First-principles data

r2SCAN+rVV10 gives rhombohedral antimony triselenide (non-spin-polarized) a V/N of 27.2 Å³ per atom. Measurements on Sb2Se3 (Pnma) find a volume of 27.09 Å³/atom (diffraction).

r2SCANh gives RhCu$_{8}$La$_{7}$O$_{16}$ in C2/m a V/N of 17.1 Å³ per atom.